DFT results

We ran r2SCAN meta-GGA on barium tantalum cobalt oxide (BaTaCoO6) (space group P312) (ferromagnetic alignment) and found that its calculated band gap is 0.00 eV.
We ran HSE06 hybrid DFT on BiSb2Te4 (space group R-3m) and found that its calculated band gap is 0.00 eV.
We ran HSE06 hybrid DFT on ruthenium silicide (Ru8Si) (space group I4/mmm) and found that its calculated band gap is 0.00 eV.
When zirconium nickel antimonide (ZrNiSb) (space group Cmcm) is calculated with rev-vdW-DF2, the calculated band gap is 0.00 eV.
When magnesium indium tin nitride (MgIn2SnN4) (space group Pmm2) is calculated with r2SCAN meta-GGA, the calculated band gap is 0.22 eV.
When PPbF7 (space group P-1) is calculated with B3LYP, the calculated band gap is 7.54 eV.
We ran DFT (PBEsol) on Ag12In3Sn intermetallic (space group P4/mmm) and found that its calculated band gap is 0.00 eV.
We ran HSE06 hybrid DFT on Pd6AuCu (space group P4/mmm) (+1.2% uniaxial strain along [001]) and found that its calculated band gap is 0.00 eV.
When urea phase I (CH4N2O) (under 4 GPa) is calculated with HISS, the calculated band gap is 7.71 eV. Experimentally, CH4N2O (P-421m) at ambient pressure has an optical gap of 6.18 eV (optical data).
We ran HSEsol on Pt7Pd intermetallic (space group Fm-3m) and found that its calculated band gap is 0.00 eV.
We ran r2SCAN meta-GGA on NiAl3 (space group Pmmm) (+1.6% biaxial strain in the (001) plane, other dimensions held) and found that its calculated band gap is 0.00 eV. Experiment gives unstrained NiAl3 (Pnma) a band gap of 0 eV (metallic, no gap).
We ran LDA (VWN) on YTaGa intermetallic (space group P4/nmm) and found that its calculated band gap is 0.00 eV.
We ran BLYP on Fe5Si (space group P-62m) and found that its calculated band gap is 0.00 eV.
When RuIrCu3Al5 (space group Cm) is calculated with vdW-DF-C09, the calculated band gap is 0.00 eV.
We ran DFT (PBEsol) on Cu2HgSiS4 (space group I-42m) (at 2 GPa) and found that its calculated band gap is 0.56 eV.
When CoNiGa2 intermetallic (space group Pm) is calculated with WC, the calculated band gap is 0.00 eV.